Computed values

CuIr₄Sn₄Zn (C2/m) was studied in r2SCAN, where its atomic volume equals 17.9 Å3/atom. Al₃InP₂Sb₂ (Cmm2) was studied in PET-MAD-S 1.6 (machine-learned potential), where its formation energy equals -0.37 eV/atom. Within HSE06, Ir₂Li₃Pd (Cmmm) is found to have a min. optical phonon freq. at Γ (imag. as negative) of -50.48 cm^-1. Within HSE06+BSE, beryllium oxide (P4₂/mnm) (uniaxial strain ε = -1% along [001]) is found to have an exciton binding energy (lowest direct state) of 0.739 eV and a refractive index n at 589 nm with electron-hole interaction of 1.753. Experimentally, unstrained BeO (P63mc) has a refractive index of 1.718 (powder, fired at 1700 C). Experimentally, unstrained BeO (wurtzite, P63mc) has an exciton binding energy of 175 meV. Mg₂PtZn (P6₃/mmc) was studied in HISS, where its density of states within about 0.2 eV of the Fermi energy equals 0.412 states/eV per atom. BaSrZnAsSb (Pm) was studied in LDA, where its formation energy equals -0.89 eV/atom. Within r2SCAN, IrMo₃Ti₄ (Pmmm) is found to have an atomic volume of 15.4 Å3/atom. Al2B3N4P (Imm2) was studied in r2SCAN, where its formation energy equals -0.87 eV/atom. Within HSE06, Bi₂CaZr (R3̄m) is found to have a density of states within about 0.2 eV of the Fermi energy of 0.185 states/eV per atom, an average Fermi velocity of 6.351 10⁵ m/s, a Hill shear modulus of 29.56 GPa, a polycrystalline Young's modulus (Hill) of 74.76 GPa, an elastic stiffness constant C11 of 90.57 GPa and an elastic stiffness constant C12 of 27.84 GPa. GaMnPd₂ (Fm3̄m) was studied in r²SCAN+rVV10, where its net magnetization equals 1.09 μB/atom. Within PBEsol, K2NiF4-type dicalcium silicate (I4/mmm) (-1% biaxial strain parallel to (100)) is found to have a static ε_r of 15.6. Hf2SnSSe5 (P3m1) (+0.8% uniaxial strain along [11-20]) was studied in r²SCAN+D3(BJ) (remark: without LO-TO splitting), where its top zone-centre optical mode equals 299 cm^-1. FeS₆V₂ (C2/m) was studied in HSE06+D3(BJ), where its calculated band-gap energy equals 0.00 eV. Within SOGGA, anatase TiO2 (I41/amd) is found to have a calculated direct gap E_g,dir of 2.421 eV. As measured, it has a smallest direct gap of 3.98 eV (anatase, experiment quoted from earlier work). Within HSE06, Rb2In2PbSn (P4mm) is found to have a min. optical phonon freq. at Γ (imag. as negative) of 25.01 cm^-1. Within PET-OMat-S (machine-learned potential), MgN₂Nb (R3̄m) is found to have an atomic volume of 10.7 Å3/atom. Within PBEsol, Cd₃MgS₃Te (Pmn2₁) is found to have a static ε_r of 9.4. In₄Sr₃ (Immm) was studied in HSE06, where its bulk modulus equals 27 GPa. Mg₃STe₂ (Cc) (-0.75% biaxial strain parallel to (001)) was studied in PBEsol (remark: without LO-TO splitting), where its top zone-centre optical mode equals 322 cm^-1. Within PET-MAD-S 1.6 (machine-learned potential), In4NP2As (P3m1) is found to have a formation energy of -0.16 eV/atom. Mg₂P₄PbSi (I4̄) was studied in rVV10, where its calculated band-gap energy equals 0.79 eV. Within HSE06, CsAu (Fm-3m) is found to have a unit-cell parameter a of 7.463 angstrom, a mass per unit volume of 5.270 g/cc and a mean distance to the closest neighbouring atom of 3.732 angstrom. In experiments on CsAu (CsCl type, Pm-3m), the density is 7.065 g/cm³. Within HSE06, Ti3MoAl2 (P-3m1) is found to have a Hill shear modulus of 83.82 GPa, a polycrystalline Young's modulus (Hill) of 212.6 GPa, an elastic stiffness constant C11 of 285.3 GPa, an elastic stiffness constant C12 of 109.3 GPa, an elastic stiffness constant C13 of 71.59 GPa and an elastic stiffness constant C33 of 300.4 GPa. NaBaZr2O6 (P4/mmm) was studied in PBEsol, where its elastic stiffness constant C33 equals 319.7 GPa, its elastic stiffness constant C44 equals 60.40 GPa, its isotropic Poisson ratio (VRH) equals 0.301, its longitudinal sound velocity v_l (polycrystalline) equals 6.947 km s⁻¹, its v_t (polycrystal) equals 3.708 km s⁻¹ and its θ_D from the mean sound velocity equals 506.9 K.